## orthorhombic Mg3CdTe4 (space group #31)
DFT-HSE06 results
calculated least direct gap: 2.83 eV
density: 4.22 g/cm³
energy above competing phases: 2 meV/atom
observed: Mg3CdTe4 (alloy, F-43m): band gap 2.8 eV (film)

## brookite TiO2 (space group Pbca)
HSE06+D3 results
calculated least direct gap: 3.90 eV
density: 4.25 g/cm³
energy above competing phases: -139 meV/atom
observed: band gap 3.0 eV (brookite), density 4.1 g/cm³ (brookite)

## orthorhombic Be3SiAs2Se2 (space group #26)
DFT-HSE06 results
calculated least direct gap: 2.04 eV
calculated band gap with spin-orbit coupling: 1.98 eV

## orthorhombic PbHf3O8 (space group #47)
DFT-HSE06 results
calculated least direct gap: 2.90 eV
density: 9.36 g/cm³

## α-SnSe (space group #62)
DFT-HSE06 results
calculated least direct gap: 1.02 eV
observed: smallest direct gap 1.05 eV (orthorhombic layered Pmcn, 300 K, polarised white-light reflection/transmission)

## Mg4CuAg3Sb4 (space group I-4m2)
DFT-HSE06 results
calculated least direct gap: 0.58 eV

## monoclinic CsHgAlSe3 (space group #15)
DFT-HSE06 results
calculated least direct gap: 2.92 eV

## rhombohedral SiS2F12 (space group #148)
DFT-HSE06 results
calculated least direct gap: 7.44 eV

## orthorhombic MgTiAs2O8 (space group #35)
DFT-r2SCAN results
calculated least direct gap: 1.75 eV

## BeO (space group P42/mnm)
DFT-HSE06 results
calculated least direct gap: 9.18 eV
observed: BeO (wurtzite, P63mc): band gap 10.6 eV

## Cs2TiMo3O12 (space group P1)
DFT-r2SCAN results
calculated least direct gap: 3.47 eV

## triclinic NaAg3Bi2Ni4V6O24 (space group #2)
r2SCAN+U results
calculated least direct gap: 2.56 eV